Calculated properties

| crystal | symmetry | case | theory | remark | result | expt. |
|---|---|---|---|---|---|---|
| beryllonite (sodium beryllium phosphate) | - | - | PBE0 | of the electrons alone, at long wavelengths | refractive index (RI) 1.54; optical birefringence 0.00942 | refractive index 1.56 (beryllonite, mean of principal indices), size of the birefringence 0.009 (beryllonite, single crystal, at 589 nm) |
| orthorhombic BaLa$_2$In$_2$Se$_7$ | Pbam, no. 55 | - | AM05 | - | volume per atom 27.1 Å^3/atom | - |
| orthorhombic Ba$_2$YInTe$_5$ | Cmc2$_1$, no. 36 | - | vdW-DF2 | - | E$_{form}$ -1.38 eV per atom | - |
| tetragonal InPS$_4$ | I$\bar{4}$, no. 82 | structure from r2SCAN relaxation | PBE0 | - | calculated min. direct gap 4.33 eV | band gap 3.44 eV |
| orthorhombic europium manganite (EuMnO$_3$) | Pnma, no. 62 | - | RPBE | - | unit cell dimension a 5.532 Å; b-axis lattice constant 7.769 Å; unit-cell parameter c 5.475 Å | a = 5.866, b = 7.448, c = 5.34 Å (diffraction, on the paper's own axes) |
| hexagonal MnPtGa | P6$_3$/mmc, no. 194 | - | AM05 | - | unit cell dimension a 4.284 Å; unit-cell parameter c 5.383 Å | a = 4.334, c = 5.583 Å (single crystal, 300 K, single-crystal X-ray diffraction) |
| CdI2-type cobaltous bromide | - | - | optB86b-vdW | - | volume per atom 23.6 Å^3/atom | - |
| cotunnite-type calcium dihydride | Pnma, no. 62 | - | DFT-r2SCAN | - | volume per atom 11.8 Å^3/atom | volume 12.23 Å³/atom (293 K, diffraction) |
| cubic niobium(III) nitride | - | - | rVV10 | - | single-crystal elastic constant C33 626 GPa; single-crystal elastic constant C44 64.6 GPa; single-crystal elastic constant C66 64.6 GPa | C44 117 GPa (295 K, neutron scattering) |
| B2 ScRh | Pm-3m | - | PET-OMat (a learned potential that was trained on PBE), at its own relaxed structure and not DFT's | - | volume per atom 16.9 Å^3/atom | volume 16.45 Å³/atom (diffraction) |
| 1T-zirconium disulphide | P$\bar{3}$m1, no. 164 | - | r²SCAN0 | - | optical dielectric constant 6.29 | electronic permittivity 9.23 (in the basal plane, infrared reflectivity) |
| pyrite-type manganese ditelluride | - | - | vdW-DF2 | - | volume per atom 30.4 Å^3/atom | volume 27.89 Å³/atom (diffraction) |
| cubic columbium (Nb) | Im$\bar{3}$m, no. 229 | structure from r2SCAN relaxation | RPA | - | bulk modulus K 176 GPa | bulk modulus 171 GPa (isothermal, K' fixed at ultrasonic value, high-pressure X-ray diffraction) |
| Ni3V2O8 | Cmce | - | HSEsol | - | m$_{spin}$(Ni) 1.68 μ_B | ordered moment 2.28 μB (single crystal, for Ni, 0.1 K, single-crystal neutron diffraction) |
| 1T-PtS2 | P-3m1 | - | HSEsol | the highest polar mode's | TO phonon frequency at Γ 351 cm-1 | - |
| cubic BST 50/50 (BaSrTi$_2$O$_6$) | Fm$\bar{3}$m, no. 225 | - | HSE06+D3 | - | volume per atom 11.9 Å^3/atom | - |
| double perovskite cesium sodium iron chloride | - | cell and atomic positions from r²SCAN+U+rVV10 | LC-ωPBE | - | calculated min. direct gap 8.46 eV | band gap 2.48 eV (cubic ordered double perovskite, single crystal, 90 K, optical absorption) |
| BIBO (BIBO) | - | - | r²SCAN0 | - | E$_{form}$ -2.32 eV per atom | - |
| diamond cubic elemental silicon | Fd$\bar{3}$m, no. 227 | - | revPBE | - | shear modulus of a randomly oriented polycrystal 62.1 GPa; tensile modulus (isotropic) 150 GPa; Poisson's ratio of a randomly oriented polycrystal 0.209; single-crystal elastic constant C11 150 GPa; single-crystal elastic constant C12 54.0 GPa; single-crystal elastic constant C13 54.0 GPa | shear modulus 65 GPa, Young's modulus 160 GPa (diamond), Poisson's ratio 0.22 (polycrystal, polysilicon), C11 166 GPa (diamond, ultrasonic wave propagation), C12 63.94 GPa (300 K), C13 63.9 GPa (single crystal, literature standard; sample axes, axes 1 and 2 not cube axes) |
| LiV3O8 | P21/m | - | vdW-DF3-opt2 | without LO-TO splitting | top zone-centre optical mode 1030 cm-1 | - |
| Mo2BC | Cmcm | - | DFT-HSE06 | - | single-crystal elastic constant C33 636 GPa; single-crystal elastic constant C44 194 GPa; single-crystal elastic constant C66 204 GPa | - |
| spinel silver orthomolybdate | - | - | DFT-r2SCAN | - | calculated min. direct gap 2.36 eV | optical gap 3.38 eV (the highest of five samples, the lowest being 3.30 eV, at an unstated temperature, by diffuse reflectance, on a powder) |
| tetragonal Rb$_2$Cu$_2$TiS$_4$ | P4$_2$/mcm, no. 132 | - | DFT-PBE | - | E$_{form}$ -1.07 eV per atom | - |
| antifluorite K2Se | Fm-3m | - | PBE+D3 | - | unit cell dimension a 7.607 Å | a = 7.69 Å (cF12) |
| cubic europium(II) titanate | - | - | rev-vdW-DF2 | - | volume per atom 11.9 Å^3/atom | volume 11.91 Å³/atom (diffraction) |
| Ba3Gd2P4S16 | Pbcn | - | vdW-DF-cx | - | unit cell dimension a 18.961 Å; b-axis lattice constant 10.202 Å; unit-cell parameter c 12.577 Å | a = 19.127, b = 10.28, c = 12.648 Å (293 K, diffraction, on the paper's own axes) |
| alpha-beryllium dihydride | - | - | OFR2 | - | E$_{form}$ -0.08 eV per atom | BeH2 (phase not stated): formation enthalpy -4.6 kcal/mol (298.15 K) |
| corundum-type divanadium trioxide | - | - | rev-vdW-DF2 | in its own antiferromagnetic order | net spin moment 0.00 Bohr magnetons per atom | - |
| monoclinic BeAlSiO$_4$(OH) | P2$_1$/c, no. 14 | - | vdW-DF2 | - | E$_{form}$ -2.79 eV per atom | formation enthalpy -2533 kJ/mol, or -2.9169 eV/atom (euclase, 298 K) |
| trigonal titanium(II) bromide (TiBr$_2$) | P$\bar{3}$m1, no. 164 | - | PBE+D3 | - | unit cell dimension a 3.579 Å; unit-cell parameter c 6.464 Å | a = 3.63 Å |
| CsCl-type cobalt monoaluminide | - | - | DFT-PBEsol | - | single-crystal elastic constant C33 326 GPa; single-crystal elastic constant C44 153 GPa; single-crystal elastic constant C66 153 GPa | - |
| cubic Cu$_3$CdTi$_4$O$_{12}$ | Im$\bar{3}$, no. 204 | - | r²SCAN0 | in its own antiferromagnetic order | net spin moment 0.00 Bohr magnetons per atom | - |